In experiments on Fe3Ge (Pm-3m), the ordered moment is 2.2 μB (for Fe, magnetization and Mossbauer spectroscopy). Calculations on L12 Fe3Ge with r2SCAN yield an average DOS within approximately ±0.2 eV of the Fermi level of 0.392 states/eV per atom, a mean carrier speed at the Fermi energy of 5.318 10⁵ m/s, a degree of spin polarisation around EF of 8.71 % and a maximum spin magnetic moment on a single atom of 2.745 Bohr magnetons.